DFT results

Crystal; Space group; Case; Functional; Remark; Result; measured
(110) chalcopyrite zinc tin diphosphide surface; -; 7.9 Å thick; PBEsol+D3; doubtful: it includes the strain energy of another functional's geometry; surface energy 1.0 J m⁻²; -
vanadium niobium molybdenum oxide VNbMo2O10; #99; neutral Vac_O defect (next to 1 V), 28-atom supercell; MS2; doubtful; "electronic DOS in a window of about ±0.4 eV centered on the Fermi energy 0.226 states/eV per atom; spin polarization P close to the Fermi level -10.72 %"; -
LiPd2Sn intermetallic; #225; -; DFT (r2SCAN); -; "unit cell dimension a 6.297 angstrom; crystallographic density Dx 9.006 g/cc; average nearest-neighbor distance 2.727 angstrom; shortest nearest-neighbor distance 2.727 angstrom"; a = 6.26 Å (cubic, X-ray diffraction)
WMoN; P2/m; (110) surface, 9.9 Å film; DFT (PBE); -; surface energy 2.3 J m⁻²; -
(10-10) wurtzite magnesium monoxide surface; #186; 8.6 Å thick; hybrid DFT (HSE06); -; conduction band minimum below the vacuum level 2.2 eV; MgO (Fm-3m): electron affinity = 1 eV
hexagonal caesium magnesium chloride; #194; -; PBEsol+D3; -; "theoretical largest energy gap near the Fermi level 5.405 eV; theoretical gap between the highest occupied and lowest unoccupied levels 5.405 eV"; band gap = 8.5 eV
(110) zinc-blende boron monophosphide surface; #216; 6.4 Å thick; hybrid DFT (HSE06); -; ionization energy 6.3 eV; -
pyrite-type nickel diarsenide; #205; neutral Ni_As defect, 24-atom supercell; DFT (PBEsol); -; electronic DOS in a window of about ±0.4 eV centered on the Fermi energy 0.410 states/eV per atom; -